| Compound | Space group | Case | Method | Result | experiment |
|---|---|---|---|---|---|
| Sc3In3GaN7 | R3m | -1% biaxial strain in the (0001) plane | r2SCAN+D3(BJ)-ATM | calculated minimum direct energy gap 1.304 eV | - |
| AgKF2 | R-3m, no. 166 | - | r2SCAN+D4+SOC | calculated minimum direct energy gap 3.737 eV | - |
| CaSnF6 | P312 | at 8 GPa | DD-RSH-CAM | calculated minimum direct energy gap 12.58 eV | - |
| PdSiS3 | C2/m | - | HSE06 | calculated minimum direct energy gap 2.632 eV | - |
| LaCO3F | P-62m | +3.6% shear strain between [0001] and [11-20] | r2SCAN | calculated minimum direct energy gap 4.899 eV | - |
| GaInSe2 | P3m1, no. 156 | external pressure of 0.5 GPa | PBEsol+D3(BJ) | calculated minimum direct energy gap 0.394 eV | - |
| Li4BaSb2 | R-3m | - | HSE06 | calculated minimum direct energy gap 1.678 eV | - |
| Pb5SnSe6 | P-3m1 | - | optB88-vdW | calculated minimum direct energy gap 0.235 eV | - |
| SiS2 | P42/nmc | on the lattice of GeS2 | DD-PBE0 | calculated minimum direct energy gap 3.193 eV | - |
| post-perovskite magnesium metagermanate | Cmcm, no. 63 | - | DD-r2SCANH+SOC | calculated minimum direct energy gap 6.221 eV | MgGeO3 (Pbca): optical gap = 5.68 eV (polycrystal, 295 K, diffuse reflectance) |
| AuLa2LiO2Se2 | P-4m2, no. 115 | - | MGGAC | calculated minimum direct energy gap 2.144 eV | - |
| YTeF | P6_3mc, no. 186 | - | GLLB-SC | calculated minimum direct energy gap 2.798 eV | - |
| AlInAsSb | Pmm2, no. 25 | under biaxial strain of -2.4% in the (100) plane | PBEsol | calculated minimum direct energy gap 0.404 eV | - |
| wurtzite indium arsenide | - | (0001) plane strained biaxially by -4.5%, remaining dimensions unchanged | sX-LDA | calculated minimum direct energy gap 0.403 eV | InAs (wurtzite, P63mc): band gap = 0.44 eV (nanostructure, 300 K, polarized photocurrent spectroscopy) |
| In3Ga5P8 | P3m1, no. 156 | - | HSE06 | calculated minimum direct energy gap 1.508 eV | - |
| SrAg2Te2 | I4/mmm | - | WC | calculated minimum direct energy gap 0.460 eV | - |
| InGaN2 | R-3m | - | HSE12s | calculated minimum direct energy gap 2.031 eV | In0.5Ga0.5N (alloy, wurtzite, P63mc): band gap = 1.75 eV (film, 295 K, optical absorption) |
| Zn8Se3Te5 | P3m1 | - | DD-RSH-CAM | calculated minimum direct energy gap 1.879 eV | - |
| fergusonite lutetium niobate | - | under biaxial strain of -1% in the (001) plane | PBEsol0+SOC | calculated minimum direct energy gap 6.112 eV; E(ε) − E(0) 1.957 meV/atom; mean biaxial stress (tension positive) -2.759 GPa | - |
| Be4Te3Se | Amm2, no. 38 | under biaxial strain of +2% in the (010) plane | SCAN+rVV10 | calculated minimum direct energy gap 1.953 eV | - |
| Ga2Au2Te3Se | C2, no. 5 | under biaxial strain of -2.4% in the (001) plane | HSE06 | calculated minimum direct energy gap 0.288 eV | - |
| YAlWS6 | P312 | - | HSE06 | calculated minimum direct energy gap 0.517 eV | - |
| MgZn2CdTe4 | Pm | - | HSE06 | calculated minimum direct energy gap 2.149 eV | - |
| BiYO2F2 | P-4m2, no. 115 | - | LDA | calculated minimum direct energy gap 3.166 eV | - |